[MACE-MPA-0 (machine-learned potential)] tiemannite (mercury selenide), under biaxial strain of +4.5% in the (001) plane: V/N = 31.5 A^3/atom [measured: unstrained HgSe (F-43m): volume 27.98 Å³/atom (diffraction)]
[PBE] ordered Hf0.5Ti1.5AlC in P3m1: V/N = 14.7 A^3/atom
[PBEsol] Zr4PtZn in C2/m, under biaxial strain of -1% in the (001) plane: V/N = 19.4 A^3/atom
[PET-OMat-S (machine-learned potential)] Sc2CS in P3m1, -1.5% biaxial strain in the (0001) plane: V/N = 19.8 A^3/atom
[PBE] Co10NiCu in P3m1, under biaxial strain of +0.8% in the (0001) plane: V/N = 11.2 A^3/atom
[PBE] Fe2Pt3Pd3 in P4mm: V/N = 14.8 A^3/atom
[PBEsol] Cu3In2AlO6 in C2/m, +1.5% biaxial strain in the (010) plane: V/N = 12.6 A^3/atom
[PBEsol] Fe2CoNiB4 in Pm: V/N = 7.7 A^3/atom
[PBE] Mg2Cu5 in I4/mmm: V/N = 14.0 A^3/atom
[SevenNet-0 (machine-learned potential)] CdMn3Te4 in R3m, under biaxial strain of +2.4% in the (0001) plane: V/N = 34.0 A^3/atom
[SevenNet-0 (machine-learned potential)] MgCNi3 in Pm-3m, under 6 GPa: V/N = 10.7 A^3/atom
[PBE+D3(BJ)] ScSbSeTe2 in P21/m: V/N = 28.6 A^3/atom
[r2SCAN+D3(BJ)] NbW2ReS8 in Pmm2, under biaxial strain of -2.4% in the (010) plane: V/N = 17.2 A^3/atom
[PBEsol] GeSi3C3Sn in Cm: V/N = 14.0 A^3/atom
[PET-OMat-S (machine-learned potential)] CrMnPAs in P3m1: V/N = 14.4 A^3/atom
[PBE] In4Al2N3Sb3 in Cm: V/N = 21.5 A^3/atom
[SevenNet-0 (machine-learned potential)] TiNbRu2 in Fm-3m, at 5 GPa: V/N = 15.1 A^3/atom
[GFN1-xTB (tight binding)] wurtzite copper(I) iodide in P63mc, +1.6% uniaxial strain parallel to [0001]: V/N = 29.9 A^3/atom [measured: unstrained CuI (P63mc): volume 28.51 Å³/atom (diffraction)]
[PBEsol] tungsten trisulfide in Pm-3m, under biaxial strain of -1.2% in the (111) plane: V/N = 24.8 A^3/atom
[PBE] ordered Ga0.5Al0.5P0.5Sb0.5 in Pmm2: V/N = 25.4 A^3/atom
[EAM (force field)] L10 iron platinum: V/N = 12.8 A^3/atom [measured: volume 13.80 Å³/atom (diffraction)]
[PET-MAD-S 1.6 (machine-learned potential)] TiCrP in P-62m, under 15 GPa: V/N = 11.8 A^3/atom [measured: TiCrP (P-62m) at ambient pressure: volume 12.96 Å³/atom (diffraction)]
[GFN1-xTB (tight binding)] InGa2N3 in C222: V/N = 14.1 A^3/atom
[MACE-MPA-0 (machine-learned potential)] ScYO3 in P3m1: V/N = 12.7 A^3/atom